[DFT (PBE)] Si3Sn (P-4m2), +1.6% biaxial strain parallel to (001), zero out-of-plane strain: lowest zone-centre optic mode frequency (negative when imaginary) = 103.1 cm-1
[DFT (PBE)] RuPt2Ni (P4/mmm): lowest zone-centre optic mode frequency (negative when imaginary) = 108.5 cm-1
[DFT (PBEsol)] Sr2BiTaO6 (R-3), +3% biaxial strain parallel to (0001), zero out-of-plane strain: lowest zone-centre optic mode frequency (negative when imaginary) = -47.09 cm-1, mean electronic dielectric constant ε_∞ = 5.602, zero-frequency electronic refractive index (directional average) = 2.367, Δn (n_e − n_o) = -0.071
[DFT (PBEsol)] titanium monosilicide (TiSi) (Cmmm), -1.2% [001] uniaxial strain: lowest zone-centre optic mode frequency (negative when imaginary) = 147.3 cm-1
[DFT (PBEsol)] ferroelectric orthorhombic zirconium oxide: lowest zone-centre optic mode frequency (negative when imaginary) = 124.1 cm-1, mean electronic dielectric constant ε_∞ = 5.522, zero-frequency electronic refractive index (directional average) = 2.350 [measured: ZrO2 (phase not stated): electronic permittivity 4.8 (from refractive index squared), refractive index 2.19]
[DFT (PBEsol)] AgNa3O2 (R-3m): lowest zone-centre optic mode frequency (negative when imaginary) = -72.07 cm-1
[DFT (PBE)] ScNbH2 (Pmmm): lowest zone-centre optic mode frequency (negative when imaginary) = 143.7 cm-1
[PET-OMat-S (machine-learned potential)] YMnC (P4/nmm): lowest zone-centre optic mode frequency (negative when imaginary) = 95.68 cm-1
[DFT (PBEsol)] strontium lanthanum gallate (SrLaGaO4) (I4mm): lowest zone-centre optic mode frequency (negative when imaginary) = 91.43 cm-1, mean electronic dielectric constant ε_∞ = 4.495, zero-frequency electronic refractive index (directional average) = 2.120, Δn (n_e − n_o) = 0.049 [measured: SrLaGaO4 (tetragonal, I4/mmm): electronic permittivity 4.54 (along a, infrared reflectance); SrLaGaO4 (alloy, I4/mmm): refractive index 2.0189 (in the basal plane, ellipsometry at 488 nm)]
[CHGNet 0.3.0+D3(BJ) (machine-learned potential)] cubic caesium lead fluoride (Pm-3m): lowest zone-centre optic mode frequency (negative when imaginary) = 23.39 cm-1
[PET-MAD-S 1.6 (machine-learned potential)] ZrNb3Si4 (Pm): lowest zone-centre optic mode frequency (negative when imaginary) = 149.5 cm-1
[optB88-vdW] NbW (Cmmm), +0.75% [010] uniaxial strain: lowest zone-centre optic mode frequency (negative when imaginary) = 164.3 cm-1